1. tetragonal Fe$_2$NiAl (space group #123): r²SCAN μ$_{0M}$ 1.31 T, spin polarisation at the Fermi level -52 % [experimental value: Fe2NiAl (inverse Heusler, Hg2CuTi type, F-43m): saturation moment per atom = 1.115 μB (SQUID magnetometry)]
2. Y9In3C2 (space group P-3m1): r²SCAN calculated band gap E$_g$ 0.00 eV
3. tetragonal Yb$_7$Co$_4$InGe$_{12}$ (space group #83): r²SCAN V/N 18.5 Å³ per atom [experimental value: volume = 18.33 Å³/atom (293 K, diffraction)]
4. monoclinic Zr$_4$Ta$_2$C$_5$ (space group #12): r²SCAN bulk modulus K 222 GPa
5. monoclinic C$_{16}$H$_{13}$N$_3$S$_2$ (space group #4): HSE06 calculated band gap E$_g$ 3.96 eV
6. Eu2DyNbO6 (space group I4/m): r²SCAN electron effective mass for density of states calculations 1.8 m_e, conduction-band effective DOS at 300 K 5.9e+19 cm^-3, energy separation to the next conduction band of the same spin 0.00 eV, energy of the opposite-spin conduction band minimum above the CBM 0.08 eV, effective hole mass for density of states calculations 28 m_e, effective DOS N$_v$ (T = 300 K) 3.8e+21 cm^-3
7. orthorhombic ZrTi$_2$Co (space group #63): r²SCAN average Bader charge of Zr 0.88 e, average Bader charge of Ti 0.73 e, average Bader charge of Co -2.34 e
8. triclinic InSe$_3$ (space group #1): r²SCAN+rVV10 shifted to the HSE06 gap calculated E$_{onset}$ − E$_g$ 0.03 eV, photon energy hν at the 10 per micron onset of direct absorption 2.37 eV, optical absorption coefficient for vertical transitions at a wavelength of 589 nm 3.8 per μm, η$_{max}$ of an ideal 0.5 μm thick solar cell (direct transitions only) 30.3 %
9. Cu2Ti3Sb(PO4)6 (space group R3): r²SCAN+U heat of formation -2.42 eV per atom
10. FrBa2Co2F9 (space group R3m): r²SCAN+U shifted to the HSE06 gap n(0) 1.60, electronic part of the relative permittivity (ε$_{el}$) 2.56, index of refraction at 589 nm 1.61, static electronic birefringence 0.005, Δn(589 nm) 0.005, Abbe number V$_d$ 76
11. rhombohedral Pd$_4$Pt$_2$Ag (space group #166): r²SCAN bulk modulus K 191 GPa
12. trigonal SrZrPd$_2$Sb$_2$ (space group #164): r²SCAN number of 4d electrons per zirconium atom in filled states 2.9, DOS-weighted average of E − E$_F$ over occupied Zr 4d states -2.98 eV, number of 4d electrons per palladium atom in filled states 9.4, DOS-weighted average of E − E$_F$ over occupied Pd 4d states -3.60 eV, number of 5s electrons per antimony atom in filled states 1.6, DOS-weighted average of E − E$_F$ over occupied Sb 5s states -10.05 eV
13. orthorhombic GdCrS$_3$ (space group #62): r²SCAN CBM effective mass 0.56 m_e
14. UTcS3 (space group Pnma): HSE06 calculated band gap E$_g$ 0.40 eV
15. triclinic CuTeSe$_3$ (space group #2): r²SCAN+rVV10 Cu 3d contribution to N(E$_F$) in states per eV per Cu atom 0.37, Te 5s contribution to N(E$_F$) in states per eV per Te atom 0.009, Te 5p contribution to N(E$_F$) in states per eV per Te atom 0.21, Se 4p contribution to N(E$_F$) in states per eV per Se atom 0.37
16. trigonal KCrVCl$_6$ (space group #163): r²SCAN+U+rVV10 electric field gradient V$_{zz}$ at K -1.44 ×10²¹ V/m², (V$_{xx}$ − V$_{yy}$)/V$_{zz}$ at the K site 0.00, absolute value of the nuclear quadrupole coupling constant of potassium 2.10 MHz, highest K NQR frequency 1.05 MHz, electric field gradient V$_{zz}$ at Cr 0.32 ×10²¹ V/m², (V$_{xx}$ − V$_{yy}$)/V$_{zz}$ at the Cr site 0.00